Relaxed structures from a DFT study of Br on O's site in Dy2O3 (Ia-3)

They can include metastable forms and reference structures, such as a clean host or a free molecule. Learned potentials proposed many of the starting structures, and made any amorphous part.

A periodic cell (BrDy32O47, charge +1), relaxed in r2SCAN with forces of up to 0.18 eV/Å left:
80
Lattice="0 0 -10.5989 0 10.5989 0 10.5989 0 0" pbc="T T T"
Dy 7.887 2.29 -10.559
Dy 2.652 3 -10.588
Dy 5.294 5.302 -10.596
Dy 7.93 7.617 -10.592
Dy 10.597 10.593 -10.592
Dy 10.596 5.383 -10.539
O 3.813 1.364 -9.592
O 9.105 9.229 -9.578
O 6.778 3.925 -9.537
O 1.505 6.69 -9.544
O 4.272 9.067 -9.263
O 9.545 1.497 -9.229
O 1.02 3.809 -9.229
O 6.35 6.766 -9.219
O 6.661 1.024 -9.13
O 3.918 4.247 -9.093
O 9.214 6.356 -9.075
O 1.375 9.543 -9.109
Dy 5.33 2.654 -8.337
Dy -0.001 7.925 -8.322
Dy 2.314 5.316 -7.953
Dy 3.034 10.558 -7.998
Dy 8.245 10.578 -7.987
Dy 7.623 5.271 -7.933
Dy 0.018 2.619 -7.602
Dy 5.297 7.917 -7.623
O 1.449 1.023 -6.86
O 4.398 1.414 -6.769
O 3.934 6.322 -6.785
O 9.461 8.985 -6.761
O 6.656 9.519 -6.808
O 6.353 3.765 -6.651
O 9.244 4.21 -6.741
O 1.032 6.809 -6.654
O 9.122 1.28 -6.371
O 1.547 3.939 -6.386
O 6.802 6.646 -6.357
O 3.805 9.199 -6.36
Dy 2.947 2.419 -5.558
Dy 0.001 10.325 -5.565
Dy 7.972 2.954 -5.26
Dy 0.015 5.277 -5.26
Dy 5.342 5.307 -5.287
Dy 2.674 7.587 -5.298
Dy 7.916 8.247 -5.304
Dy 5.315 10.544 -5.302
O 3.847 3.944 -4.285
O 9.112 6.674 -4.257
O 1.525 9.25 -4.26
O 6.787 1.347 -4.249
Br 0.799 1.833 -4.123
O 3.883 1.075 -3.892
O 4.268 6.786 -3.92
O 6.359 9.078 -3.924
O 9.26 9.557 -3.894
O 9.504 3.858 -3.786
O 6.677 4.24 -3.791
O 1.379 6.352 -3.793
Dy 5.298 2.639 -2.995
Dy 0.004 7.957 -2.996
Dy 7.642 10.594 -2.669
Dy 2.993 5.295 -2.647
Dy 8.256 5.356 -2.64
Dy 2.365 10.555 -2.61
Dy 5.305 7.937 -2.311
Dy 10.435 2.839 -1.958
O 6.643 6.362 -1.48
O 3.929 9.552 -1.518
O 9.182 1.067 -1.437
O 6.33 1.48 -1.387
O 4.244 3.798 -1.379
O 1.362 4.341 -1.416
O 9.546 6.845 -1.362
O 1.066 9.116 -1.381
O 1.47 1.401 -1.078
O 6.804 9.229 -1.063
O 3.797 6.667 -1.049
O 8.989 4.043 -0.9
Dy 2.653 8.274 -0.006
Dy 5.307 10.587 -0.027

A periodic cell (BrDy32O47, charge -1), relaxed in r2SCAN with forces of up to 0.23 eV/Å left:
80
Lattice="0 0 -10.5989 0 10.5989 0 10.5989 0 0" pbc="T T T"
Dy 5.309 0.014 -10.596
Dy 7.941 7.626 -10.596
Dy 2.662 8.26 -10.596
Dy 0.004 10.594 -10.573
Dy 7.847 2.293 -10.516
Dy 0.027 5.375 -10.519
O 3.795 1.39 -9.6
O 9.117 9.225 -9.567
O 6.754 3.946 -9.537
O 1.524 6.676 -9.55
O 3.894 4.363 -9.295
O 4.273 9.082 -9.263
O 9.532 1.494 -9.222
O 1.018 3.785 -9.222
O 6.363 6.788 -9.245
O 6.652 1.008 -9.107
O 9.232 6.362 -9.079
O 1.382 9.533 -9.109
Dy 5.189 2.79 -8.25
Dy 0.043 7.895 -8.306
Dy 3.049 10.572 -7.985
Dy 8.237 10.579 -7.977
Dy 2.417 5.178 -7.852
Dy 7.637 5.271 -7.94
Dy 0.014 2.626 -7.588
Dy 5.308 7.933 -7.632
O 1.435 1.006 -6.878
O 4.458 1.295 -6.782
O 3.916 6.449 -6.815
O 6.68 9.501 -6.792
O 6.495 3.743 -6.678
O 9.245 4.234 -6.749
O 9.487 8.981 -6.742
O 1.032 6.802 -6.629
O 9.123 1.278 -6.362
O 6.785 6.627 -6.385
O 1.395 3.928 -6.315
O 3.8 9.207 -6.343
Dy 2.999 2.505 -5.665
Dy 0.001 10.349 -5.543
Dy 5.225 5.182 -5.428
Dy 7.985 2.954 -5.258
Dy -0.001 5.287 -5.262
Dy 2.672 7.6 -5.3
Dy 7.903 8.22 -5.31
Dy 5.309 10.54 -5.291
O 6.811 1.336 -4.242
O 3.809 3.911 -4.189
O 9.094 6.684 -4.232
O 1.518 9.259 -4.245
Br 0.879 1.85 -4.109
O 3.931 1.032 -3.858
O 4.245 6.769 -3.943
O 6.381 9.063 -3.917
O 9.258 9.558 -3.88
O 9.494 3.869 -3.775
O 6.659 4.221 -3.817
O 1.364 6.364 -3.778
Dy 5.293 2.631 -2.999
Dy 0.002 7.958 -2.984
Dy 2.99 5.291 -2.658
Dy 8.23 5.347 -2.657
Dy 7.64 10.591 -2.66
Dy 2.381 10.564 -2.611
Dy 5.295 7.934 -2.34
Dy 10.411 2.824 -1.961
O 6.661 6.4 -1.516
O 3.936 9.552 -1.509
O 9.17 1.057 -1.414
O 6.334 1.483 -1.376
O 4.26 3.796 -1.404
O 1.346 4.329 -1.426
O 9.553 6.835 -1.359
O 1.065 9.113 -1.371
O 1.456 1.394 -1.078
O 3.807 6.683 -1.079
O 6.801 9.236 -1.056
O 8.979 4.034 -0.895
Dy 2.657 3.019 -0.007
Dy 5.314 5.308 -0.045

A periodic cell (BrDy32O47, atomic moments summing to 0.7 μB), relaxed in r2SCAN with forces of up to 0.41 eV/Å left:
80
Lattice="0 0 -10.5989 0 10.5989 0 10.5989 0 0" pbc="T T T"
Dy 7.935 7.621 -10.591
Dy 0.001 10.594 -10.581
Dy 7.863 2.294 -10.534
Dy 0.011 5.375 -10.527
O 3.794 1.379 -9.592
O 9.109 9.229 -9.569
O 6.758 3.934 -9.532
O 1.524 6.67 -9.533
O 4.275 9.072 -9.264
O 9.534 1.495 -9.227
O 1.024 3.79 -9.226
O 3.905 4.311 -9.224
O 6.358 6.776 -9.231
O 6.642 1.036 -9.105
O 9.225 6.357 -9.074
O 1.376 9.533 -9.108
Dy 5.244 2.732 -8.281
Dy 0.022 7.907 -8.312
Dy 3.045 10.555 -7.99
Dy 8.236 10.583 -7.981
Dy 2.367 5.237 -7.901
Dy 7.629 5.27 -7.933
Dy 0.01 2.625 -7.595
Dy 5.305 7.922 -7.626
O 1.45 1.026 -6.877
O 4.449 1.311 -6.785
O 3.923 6.392 -6.805
O 6.673 9.503 -6.8
O 6.444 3.748 -6.664
O 9.242 4.225 -6.744
O 9.48 8.989 -6.749
O 1.034 6.801 -6.642
O 9.121 1.281 -6.365
O 1.444 3.94 -6.351
O 6.786 6.628 -6.361
O 3.803 9.193 -6.35
Dy 3.014 2.495 -5.665
Dy 0.003 10.347 -5.551
Dy 5.265 5.223 -5.373
Dy 7.982 2.955 -5.254
Dy 0.003 5.281 -5.26
Dy 2.675 7.589 -5.296
Dy 7.911 8.232 -5.307
Dy 5.314 10.533 -5.293
O 1.521 9.256 -4.256
O 6.803 1.34 -4.243
O 3.819 3.928 -4.217
O 9.102 6.682 -4.238
Br 0.872 1.858 -4.127
O 3.907 1.06 -3.894
O 4.263 6.77 -3.936
O 6.377 9.064 -3.915
O 9.262 9.563 -3.888
O 9.493 3.865 -3.775
O 6.66 4.237 -3.809
O 1.369 6.36 -3.783
Dy 5.293 2.634 -3.001
Dy 0.003 7.96 -2.987
Dy 2.99 5.295 -2.651
Dy 7.639 10.591 -2.662
Dy 8.24 5.352 -2.647
Dy 2.378 10.562 -2.618
Dy 5.299 7.935 -2.324
Dy 10.413 2.833 -1.95
O 6.654 6.385 -1.499
O 3.934 9.556 -1.513
O 9.174 1.061 -1.424
O 6.329 1.483 -1.379
O 4.252 3.797 -1.395
O 1.35 4.335 -1.421
O 9.553 6.839 -1.357
O 1.068 9.116 -1.376
O 1.459 1.396 -1.087
O 3.801 6.677 -1.065
O 6.799 9.234 -1.052
O 8.979 4.041 -0.89
Dy 5.306 0.006 -0.006
Dy 2.654 3.009 -0.008
Dy 5.304 5.307 -0.025
Dy 2.657 8.265 0

A periodic cell (BrDy64O95, charge +1), relaxed in r2SCAN with forces of up to 0.26 eV/Å left:
160
Lattice="-10.5989 -10.5989 0 -10.5989 0 -10.5989 0 -10.5989 -10.5989" pbc="T T T"
O -12.095 -11.958 -20.177
O -14.871 -14.398 -19.817
O -17.285 -16.95 -19.695
Dy -12.957 -10.606 -18.588
Dy -13.61 -15.895 -18.543
Dy -15.923 -13.24 -18.208
Dy -10.572 -7.984 -18.201
O -9.145 -9.584 -17.452
O -16.789 -19.785 -17.365
O -17.276 -14.85 -17.385
O -11.741 -12.212 -17.357
O -14.557 -11.641 -17.395
O -14.883 -17.397 -17.263
O -19.64 -17.269 -16.988
O -14.415 -14.524 -16.951
O -12.068 -9.318 -16.967
Dy -18.239 -18.781 -16.159
Dy -10.597 -10.879 -16.163
Dy -13.257 -18.212 -15.894
Dy -15.874 -15.865 -15.884
Dy -10.611 -15.884 -15.898
Dy -18.555 -13.592 -15.89
Dy -13.3 -12.928 -15.896
Dy -10.574 -5.332 -15.848
O -17.351 -17.252 -14.877
O -9.072 -11.945 -14.855
O -14.412 -19.84 -14.848
O -12.105 -14.516 -14.845
O -14.402 -9.238 -14.842
Br -9.796 -8.766 -14.719
O -11.645 -17.389 -14.531
O -16.942 -14.398 -14.515
O -14.854 -12.095 -14.519
O -11.938 -11.635 -14.486
O -6.712 -9.525 -14.484
O -14.519 -16.949 -14.391
O -19.815 -14.861 -14.383
O -9.231 -14.838 -14.398
O -11.703 -6.739 -14.367
Dy -15.893 -18.552 -13.59
Dy -10.599 -13.244 -13.59
Dy -13.564 -10.6 -13.263
Dy -18.196 -15.897 -13.236
Dy -12.901 -15.9 -13.242
Dy -8.233 -10.643 -13.198
Dy -2.986 -10.603 -13.242
Dy -12.946 -5.241 -13.234
Dy -10.599 -18.546 -12.912
Dy -15.889 -13.255 -12.9
Dy -5.304 -13.255 -12.901
Dy -10.768 -7.755 -12.532
O -11.971 -20.15 -12.095
O -9.229 -16.944 -12.097
O -14.52 -14.862 -12.086
O -17.264 -11.653 -12.103
O -6.671 -11.634 -12.096
O -11.635 -14.391 -11.968
O -20.144 -12.096 -11.966
O -9.542 -12.077 -11.973
O -12.016 -9.531 -12.028
O -14.861 -9.119 -11.975
O -4.261 -9.101 -11.971
O -6.354 -6.807 -11.971
O -9.236 -6.254 -12.007
O -11.662 -3.761 -11.953
O -14.375 -11.982 -11.657
O -9.126 -9.194 -11.666
O -12.097 -17.269 -11.643
O -17.383 -14.537 -11.638
O -6.816 -14.518 -11.642
O -3.821 -11.958 -11.636
O -12.208 -6.557 -11.484
Dy -7.955 -18.211 -10.603
Dy -10.599 -15.906 -10.598
Dy -5.325 -15.883 -10.592
Dy -13.243 -13.604 -10.586
Dy -18.533 -12.913 -10.615
Dy -7.959 -12.912 -10.579
Dy -15.886 -10.624 -10.623
Dy -10.606 -10.605 -10.577
Dy -5.303 -10.585 -10.587
Dy -2.646 -8.286 -10.603
Dy -7.944 -7.588 -10.571
Dy -5.282 -5.309 -10.591
Dy -13.276 -2.97 -10.589
Dy -13.314 -8.313 -10.545
Dy -10.603 -5.207 -10.533
O -9.113 -14.516 -9.555
O -17.376 -9.237 -9.587
O -12.089 -11.981 -9.544
O -6.805 -9.221 -9.548
O -14.43 -6.661 -9.544
O -3.796 -6.681 -9.534
O -9.085 -3.916 -9.532
O -9.563 -17.4 -9.23
O -14.833 -14.436 -9.213
O -16.914 -12.134 -9.248
O -6.356 -12.089 -9.229
O -11.647 -9.1 -9.219
O -1.053 -9.102 -9.226
O -9.573 -6.78 -9.215
O -11.96 -14.87 -9.087
O -9.236 -11.645 -9.095
O -14.519 -9.578 -9.109
O -3.945 -9.548 -9.11
O -6.668 -6.341 -9.088
O -11.995 -4.226 -9.078
O -9.215 -1.051 -9.106
Dy -10.602 -13.26 -8.271
Dy -15.87 -7.943 -8.345
Dy -5.298 -7.946 -8.27
Dy -10.594 -2.663 -8.332
Dy -8.295 -15.877 -7.962
Dy -18.151 -10.645 -7.997
Dy -12.9 -10.612 -7.935
Dy -7.62 -10.59 -7.939
Dy -8.285 -5.301 -7.928
Dy -2.957 -5.331 -7.924
Dy -10.61 -7.941 -7.598
Dy -5.276 -2.686 -7.608
O -14.509 -11.678 -6.794
O -9.236 -9.543 -6.792
O -11.99 -6.335 -6.79
O -6.66 -4.275 -6.783
O -11.637 -12.093 -6.663
O -6.354 -9.1 -6.663
O -1.338 -6.396 -6.735
O -9.554 -3.767 -6.665
O -9.572 -14.422 -6.645
O -4.216 -6.833 -6.643
O -6.778 -1.402 -6.354
O -6.814 -11.967 -6.339
O -12.105 -9.227 -6.339
O -9.114 -6.657 -6.334
O -3.786 -3.954 -6.337
Dy -13.227 -12.925 -5.297
Dy -10.6 -10.594 -5.291
Dy -5.314 -10.596 -5.292
Dy -7.959 -8.285 -5.291
Dy -2.618 -7.641 -5.25
Dy -5.284 -5.325 -5.29
Dy -7.92 -3.01 -5.295
Dy -5.269 -0.058 -5.297
O -9.107 -11.971 -4.251
O -1.477 -3.93 -4.252
O -6.799 -6.674 -4.25
O -9.557 -9.103 -3.924
O -6.331 -3.815 -3.92
O -4.24 -1.521 -3.918
O -11.969 -11.647 -3.797
O -6.679 -9.55 -3.8
O -3.93 -6.35 -3.789
Dy -10.592 -13.244 -2.984
Dy -5.305 -7.953 -2.984
Dy -8.291 -10.599 -2.651
Dy -7.613 -5.304 -2.649
O -3.962 -4.229 -1.476
O -6.345 -6.79 -1.367
O -9.105 -9.226 -1.05
Dy -10.593 -10.592 -0.004

A periodic cell (BrDy64O95, charge -1), relaxed in r2SCAN with forces of up to 0.19 eV/Å left:
160
Lattice="-10.5989 -10.5989 0 -10.5989 0 -10.5989 0 -10.5989 -10.5989" pbc="T T T"
O -12.087 -11.946 -20.172
O -17.303 -16.842 -19.894
O -14.853 -14.375 -19.847
Dy -13.58 -15.887 -18.55
Dy -12.953 -10.6 -18.584
Dy -15.905 -13.225 -18.224
Dy -10.58 -7.975 -18.19
O -9.171 -9.599 -17.47
O -16.747 -19.9 -17.371
O -17.293 -14.714 -17.418
O -14.545 -11.624 -17.382
O -14.719 -17.404 -17.296
O -11.734 -12.2 -17.337
O -14.427 -14.529 -16.989
O -12.087 -9.306 -16.957
O -19.805 -17.278 -16.928
Dy -18.188 -18.674 -16.26
Dy -10.61 -10.839 -16.124
Dy -15.986 -15.983 -16.021
Dy -13.239 -18.21 -15.892
Dy -10.601 -15.881 -15.899
Dy -18.549 -13.579 -15.892
Dy -13.322 -12.956 -15.895
Dy -10.593 -5.322 -15.852
O -14.389 -19.847 -14.845
O -17.378 -17.283 -14.762
O -12.1 -14.52 -14.85
O -9.079 -11.943 -14.846
O -14.4 -9.233 -14.837
Br -9.706 -8.739 -14.706
O -11.623 -17.372 -14.529
O -16.974 -14.417 -14.526
O -14.863 -12.09 -14.521
O -11.955 -11.645 -14.464
O -14.526 -16.977 -14.411
O -19.834 -14.851 -14.371
O -9.229 -14.826 -14.398
O -6.656 -9.568 -14.44
O -11.722 -6.748 -14.364
Dy -15.896 -18.556 -13.58
Dy -10.604 -13.244 -13.581
Dy -12.927 -15.905 -13.261
Dy -13.573 -10.599 -13.252
Dy -18.208 -15.904 -13.241
Dy -8.22 -10.633 -13.201
Dy -2.977 -10.594 -13.244
Dy -12.942 -5.237 -13.232
Dy -10.6 -18.536 -12.91
Dy -15.899 -13.273 -12.922
Dy -5.3 -13.232 -12.912
Dy -10.784 -7.79 -12.548
O -11.965 -20.145 -12.092
O -9.229 -16.932 -12.107
O -14.529 -14.867 -12.081
O -17.264 -11.656 -12.109
O -6.671 -11.629 -12.083
O -11.645 -14.391 -11.969
O -20.145 -12.087 -11.965
O -9.542 -12.085 -11.965
O -12.032 -9.545 -12.003
O -14.87 -9.11 -11.971
O -4.248 -9.1 -11.957
O -9.251 -6.275 -12.002
O -11.645 -3.763 -11.951
O -6.347 -6.81 -11.935
O -6.804 -14.498 -11.677
O -14.382 -11.983 -11.66
O -12.102 -17.264 -11.648
O -17.381 -14.537 -11.631
O -3.816 -11.942 -11.629
O -9.132 -9.204 -11.644
O -12.204 -6.562 -11.481
Dy -10.58 -21.174 -10.594
Dy -7.948 -18.19 -10.615
Dy -10.576 -15.897 -10.576
Dy -13.244 -13.6 -10.588
Dy -18.526 -12.905 -10.616
Dy -7.961 -12.932 -10.567
Dy -15.885 -10.599 -10.593
Dy -10.612 -10.619 -10.566
Dy -5.303 -10.581 -10.59
Dy -2.643 -8.279 -10.604
Dy -7.946 -7.588 -10.574
Dy -5.291 -5.307 -10.585
Dy -13.263 -2.953 -10.595
Dy -13.353 -8.308 -10.503
Dy -10.597 -5.207 -10.537
O -9.104 -14.527 -9.557
O -17.392 -9.215 -9.594
O -12.089 -11.989 -9.537
O -6.802 -9.211 -9.546
O -3.8 -6.683 -9.531
O -14.449 -6.638 -9.545
O -9.078 -3.913 -9.533
O -9.569 -17.421 -9.228
O -14.836 -14.427 -9.215
O -16.916 -12.128 -9.245
O -6.357 -12.072 -9.232
O -11.644 -9.094 -9.212
O -1.068 -9.104 -9.227
O -9.566 -6.774 -9.211
O -11.966 -14.874 -9.083
O -9.231 -11.648 -9.083
O -14.526 -9.591 -9.096
O -3.947 -9.548 -9.101
O -6.67 -6.343 -9.076
O -11.972 -4.206 -9.09
O -9.212 -1.056 -9.12
Dy -10.574 -13.291 -8.262
Dy -5.297 -7.944 -8.27
Dy -16.008 -7.809 -8.254
Dy -10.586 -2.648 -8.327
Dy -18.145 -10.626 -7.982
Dy -8.195 -16.006 -7.866
Dy -12.914 -10.61 -7.934
Dy -7.616 -10.585 -7.941
Dy -8.281 -5.296 -7.928
Dy -2.973 -5.327 -7.925
Dy -10.599 -7.939 -7.598
Dy -5.277 -2.676 -7.604
O -14.496 -11.702 -6.788
O -9.224 -9.538 -6.793
O -11.93 -6.315 -6.805
O -6.66 -4.278 -6.784
O -11.621 -12.099 -6.658
O -6.347 -9.088 -6.665
O -1.391 -6.385 -6.733
O -9.544 -3.762 -6.67
O -9.572 -14.43 -6.624
O -4.235 -6.831 -6.64
O -6.812 -11.925 -6.33
O -12.083 -9.23 -6.342
O -9.092 -6.652 -6.332
O -3.784 -3.954 -6.335
O -6.779 -1.427 -6.35
Dy -13.224 -12.919 -5.296
Dy -10.594 -10.595 -5.298
Dy -5.31 -10.589 -5.294
Dy -7.952 -8.282 -5.295
Dy -5.283 -5.315 -5.292
Dy -7.921 -3 -5.295
Dy -5.281 -0.057 -5.282
Dy -2.621 -7.631 -5.247
O -6.798 -6.664 -4.268
O -9.103 -11.957 -4.243
O -1.497 -3.915 -4.228
O -9.554 -9.092 -3.929
O -6.328 -3.803 -3.93
O -4.209 -1.53 -3.908
O -11.958 -11.632 -3.799
O -6.679 -9.543 -3.802
O -3.935 -6.341 -3.789
Dy -10.591 -13.236 -2.983
Dy -5.305 -7.949 -2.991
Dy -7.608 -5.292 -2.656
Dy -8.289 -10.593 -2.647
O -3.936 -4.182 -1.516
O -6.339 -6.777 -1.423
O -9.109 -9.219 -1.066
Dy -5.294 -5.274 -0.041

A periodic cell (BrDy64O95, atomic moments summing to 0.7 μB), relaxed in r2SCAN:
160
Lattice="-10.5989 -10.5989 0 -10.5989 0 -10.5989 0 -10.5989 -10.5989" pbc="T T T"
O -12.089 -11.956 -20.168
O -17.289 -16.892 -19.819
O -14.857 -14.39 -19.827
Dy -12.951 -10.605 -18.58
Dy -13.589 -15.894 -18.541
Dy -15.91 -13.236 -18.213
Dy -10.578 -7.98 -18.19
O -9.15 -9.586 -17.46
O -16.754 -19.882 -17.369
O -17.285 -14.775 -17.404
O -14.545 -11.639 -17.384
O -14.779 -17.406 -17.281
O -11.73 -12.206 -17.339
O -19.746 -17.272 -16.955
O -14.426 -14.536 -16.957
O -12.075 -9.313 -16.955
Dy -18.188 -18.709 -16.236
Dy -10.601 -10.854 -16.134
Dy -15.945 -15.945 -15.964
Dy -13.246 -18.213 -15.891
Dy -10.604 -15.887 -15.895
Dy -18.55 -13.59 -15.886
Dy -13.309 -12.947 -15.891
Dy -10.583 -5.334 -15.847
O -14.395 -19.847 -14.839
O -17.367 -17.274 -14.794
O -12.1 -14.521 -14.841
O -9.074 -11.944 -14.844
O -14.399 -9.24 -14.835
Br -9.722 -8.736 -14.71
O -11.633 -17.384 -14.525
O -16.951 -14.42 -14.521
O -14.854 -12.097 -14.514
O -11.944 -11.641 -14.469
O -6.68 -9.547 -14.468
O -14.529 -16.961 -14.403
O -19.822 -14.86 -14.373
O -9.228 -14.835 -14.393
O -11.717 -6.752 -14.362
Dy -15.893 -18.562 -13.58
Dy -10.6 -13.247 -13.581
Dy -13.568 -10.603 -13.252
Dy -18.204 -15.908 -13.232
Dy -12.914 -15.908 -13.249
Dy -8.218 -10.64 -13.197
Dy -2.978 -10.604 -13.238
Dy -12.944 -5.242 -13.229
Dy -10.6 -18.547 -12.908
Dy -15.892 -13.271 -12.908
Dy -5.299 -13.246 -12.904
Dy -10.775 -7.782 -12.544
O -11.967 -20.152 -12.089
O -9.228 -16.942 -12.101
O -14.521 -14.868 -12.078
O -17.262 -11.659 -12.102
O -6.669 -11.634 -12.086
O -11.636 -14.396 -11.963
O -20.142 -12.096 -11.961
O -9.539 -12.086 -11.966
O -12.022 -9.544 -12.012
O -14.865 -9.118 -11.967
O -4.253 -9.107 -11.958
O -9.245 -6.274 -11.998
O -6.35 -6.816 -11.945
O -11.65 -3.768 -11.946
O -6.807 -14.511 -11.657
O -14.378 -11.985 -11.652
O -9.129 -9.207 -11.651
O -12.097 -17.27 -11.64
O -17.38 -14.542 -11.633
O -3.817 -11.955 -11.626
O -12.201 -6.566 -11.48
Dy -7.947 -18.204 -10.612
Dy -10.584 -15.907 -10.582
Dy -5.304 -15.882 -10.617
Dy -13.24 -13.605 -10.583
Dy -18.528 -12.915 -10.612
Dy -7.959 -12.929 -10.569
Dy -21.183 -10.588 -10.594
Dy -15.887 -10.612 -10.603
Dy -10.609 -10.62 -10.567
Dy -5.301 -10.587 -10.583
Dy -2.643 -8.288 -10.599
Dy -7.944 -7.596 -10.569
Dy -5.286 -5.313 -10.584
Dy -13.265 -2.965 -10.586
Dy -13.334 -8.314 -10.518
Dy -10.596 -5.213 -10.53
O -17.391 -9.231 -9.585
O -9.098 -14.534 -9.54
O -12.09 -11.987 -9.534
O -6.804 -9.223 -9.543
O -14.439 -6.656 -9.537
O -3.797 -6.687 -9.531
O -9.079 -3.92 -9.53
O -9.561 -17.422 -9.228
O -14.831 -14.436 -9.211
O -16.912 -12.136 -9.244
O -6.355 -12.088 -9.228
O -11.645 -9.102 -9.211
O -1.059 -9.108 -9.223
O -9.566 -6.783 -9.209
O -11.961 -14.878 -9.081
O -9.232 -11.654 -9.085
O -14.531 -9.572 -9.092
O -3.943 -9.555 -9.1
O -6.669 -6.349 -9.079
O -11.979 -4.22 -9.081
O -9.213 -1.061 -9.11
Dy -10.587 -13.281 -8.262
Dy -5.296 -7.951 -8.269
Dy -15.947 -7.877 -8.289
Dy -10.586 -2.662 -8.325
Dy -18.145 -10.648 -7.982
Dy -8.244 -15.951 -7.912
Dy -12.91 -10.613 -7.928
Dy -7.614 -10.594 -7.936
Dy -8.28 -5.303 -7.925
Dy -2.967 -5.336 -7.921
Dy -10.601 -7.944 -7.592
Dy -5.276 -2.689 -7.601
O -14.5 -11.701 -6.788
O -9.226 -9.546 -6.791
O -11.952 -6.328 -6.795
O -6.661 -4.284 -6.776
O -11.626 -12.1 -6.657
O -6.347 -9.1 -6.661
O -1.37 -6.394 -6.728
O -9.545 -3.77 -6.663
O -9.569 -14.43 -6.63
O -4.228 -6.839 -6.638
O -6.809 -11.951 -6.331
O -12.09 -9.233 -6.337
O -9.098 -6.659 -6.328
O -3.783 -3.96 -6.332
O -6.776 -1.428 -6.345
Dy -13.223 -12.928 -5.293
Dy -10.595 -10.599 -5.292
Dy -5.309 -10.597 -5.289
Dy -7.953 -8.29 -5.29
Dy -5.281 -5.324 -5.287
Dy -7.919 -3.01 -5.289
Dy -5.273 -0.066 -5.282
Dy -2.622 -7.639 -5.246
O -6.797 -6.674 -4.257
O -9.101 -11.969 -4.243
O -1.485 -3.927 -4.234
O -9.553 -9.102 -3.923
O -6.327 -3.814 -3.921
O -4.217 -1.535 -3.906
O -11.959 -11.644 -3.795
O -6.676 -9.552 -3.797
O -3.933 -6.351 -3.785
Dy -10.589 -13.244 -2.979
Dy -5.303 -7.955 -2.985
Dy -8.288 -10.601 -2.645
Dy -7.607 -5.301 -2.65
O -3.945 -4.205 -1.494
O -6.339 -6.786 -1.398
O -9.106 -9.227 -1.057

A periodic cell (BrDy32O47, charge +1), relaxed in HSE06 with forces of up to 0.22 eV/Å left:
80
Lattice="0 0 -10.5989 0 10.5989 0 10.5989 0 0" pbc="T T T"
Dy 0.002 0.001 -10.593
Dy 7.887 2.289 -10.563
Dy 2.649 2.999 -10.586
Dy 5.29 5.3 -10.595
Dy 7.926 7.618 -10.584
Dy 10.595 5.384 -10.544
O 3.81 1.363 -9.594
O 9.108 9.232 -9.578
O 6.78 3.926 -9.538
O 1.51 6.69 -9.549
O 4.274 9.062 -9.266
O 9.545 1.502 -9.231
O 1.017 3.811 -9.232
O 6.347 6.763 -9.218
O 6.658 1.025 -9.127
O 3.915 4.246 -9.09
O 9.216 6.354 -9.072
O 1.373 9.545 -9.107
Dy 5.328 2.657 -8.335
Dy 0.002 7.922 -8.323
Dy 2.312 5.32 -7.953
Dy 3.035 10.555 -8.001
Dy 8.244 10.579 -7.985
Dy 7.626 5.269 -7.931
Dy 0.019 2.621 -7.604
Dy 5.299 7.918 -7.622
O 1.449 1.023 -6.857
O 4.401 1.408 -6.768
O 3.935 6.322 -6.785
O 9.464 8.986 -6.758
O 6.657 9.522 -6.806
O 9.245 4.21 -6.743
O 6.353 3.76 -6.647
O 1.029 6.813 -6.648
O 9.124 1.278 -6.369
O 1.547 3.94 -6.386
O 6.806 6.645 -6.355
O 3.8 9.198 -6.359
Dy 2.946 2.417 -5.565
Dy 0.014 10.324 -5.566
Dy 7.978 2.948 -5.26
Dy 0.016 5.273 -5.259
Dy 5.345 5.308 -5.285
Dy 2.673 7.586 -5.294
Dy 7.918 8.248 -5.3
Dy 5.313 10.537 -5.294
O 6.785 1.345 -4.25
O 3.843 3.942 -4.284
O 9.113 6.673 -4.253
O 1.528 9.253 -4.26
Br 0.794 1.828 -4.138
O 3.877 1.08 -3.892
O 4.268 6.787 -3.92
O 6.36 9.076 -3.919
O 9.269 9.561 -3.892
O 9.501 3.857 -3.785
O 6.674 4.237 -3.788
O 1.377 6.351 -3.788
Dy 5.298 2.637 -2.991
Dy 0.006 7.959 -2.992
Dy 7.649 10.594 -2.673
Dy 2.992 5.291 -2.649
Dy 8.252 5.355 -2.638
Dy 2.362 10.565 -2.619
Dy 5.302 7.938 -2.308
Dy 10.432 2.841 -1.957
O 6.64 6.361 -1.48
O 3.93 9.559 -1.525
O 9.188 1.067 -1.445
O 6.331 1.479 -1.388
O 4.242 3.792 -1.378
O 1.361 4.34 -1.422
O 9.543 6.85 -1.361
O 1.065 9.12 -1.382
O 1.47 1.407 -1.09
O 3.791 6.664 -1.051
O 6.81 9.23 -1.065
O 8.986 4.043 -0.899
Dy 2.655 8.277 -0.012
Dy 5.308 10.584 -0.026
